{"formula": "wurtzite aluminum nitride", "expt.": "band gap = 6.2 eV (2H, 300 K)", "xc": "GW (G₀W₀@PBE)", "calculated smallest direct gap [eV]": 5.585}
{"formula": "beta-pyrochlore CsOs2O6", "xc": "rev-vdW-DF2", "DOS within ~0.4 eV of E_F [states/eV per atom]": 0.604}
{"formula": "B3 magnesium oxide", "expt.": "MgO (Fm-3m): volume = 9.34 Å³/atom (296 K, diffraction)", "xc": "MACE-MPA-0 (machine-learned potential)", "mean atomic volume [Å³/atom]": 12}
{"formula": "Na6O2BrI", "sg": "P4/mmm", "case": "-0.5% biaxial strain in the (100) plane", "xc": "PBE+D4", "calculated electronic band gap [eV]": 1.9}
{"formula": "orthorhombic Co2PtNi intermetallic", "sg": "Pmmm", "case": "fixed Co2PtPd cell", "xc": "GGA-PBEsol", "DOS within ~0.2 eV of E_F [states/eV per atom]": 1.249, "mean Fermi velocity ⟨v_F⟩ [10⁵ m/s]": 2.592, "degree of spin polarisation around E_F [%]": -73.88, "highest spin moment of any atom [μB]": 1.863, "free-carrier plasma energy averaged over all directions [eV]": 5.793, "direction-averaged ρλ [10⁻¹⁶ Ω m²]": 7.169}
{"formula": "half-Heusler MgCuSb", "sg": "F-43m", "case": "ε_biax = +1.5% in the (001) plane, all other strains zero", "xc": "GGA-PBEsol", "mean nearest-neighbor separation [Å]": 2.697, "shortest Mg–X distance (X in the first shell) [Å]": 2.697, "d_max from Mg to its first coordination shell [Å]": 2.697}
{"formula": "tetragonal CrTlIn2 intermetallic", "sg": "P42/mnm", "xc": "GGA-PBE", "highest spin moment of any atom [μB]": 1.710}
{"formula": "tetragonal yttrium tantalate", "sg": "P-4m2", "case": "10 GPa", "expt.": "YTaO4 (phase not stated) at ambient pressure: density = 7.5 g/cm³ (Nb-activated phosphor)", "xc": "GGA-PBEsol", "a-axis length [Å]": 3.505, "unit cell dimension c [Å]": 5.215, "ρ [g cm⁻³]": 8.655, "mean nearest-neighbor separation [Å]": 2.086, "shortest O–X distance (X in the first shell) [Å]": 2.014, "d_max from O to its first coordination shell [Å]": 2.503}
{"formula": "tetragonal indium antimonide", "sg": "P4/nmm", "expt.": "InSb (F-43m): formation enthalpy = -30.5 kJ/mol", "xc": "optB88-vdW", "ΔE_f [eV per atom]": 0.1}
{"formula": "trigonal W3MoS7Se", "sg": "P3m1", "case": "-1.5% uniaxial deformation along [1-100]", "xc": "HSE06@PBE", "calculated smallest direct gap [eV]": 2.100}
{"formula": "trigonal Cd6S5Se", "sg": "P3m1", "xc": "PET-MAD-S 1.6 (machine-learned potential)", "B_0 [GPa]": 59}
{"formula": "orthorhombic strontium lead hafnium oxide (SrPbHf2O6)", "sg": "Pmm2", "xc": "GGA-PBE", "remark": "doubtful", "directional harmonic mean hole mass ⟨1/m_h*⟩⁻¹ [m_e]": 1.742}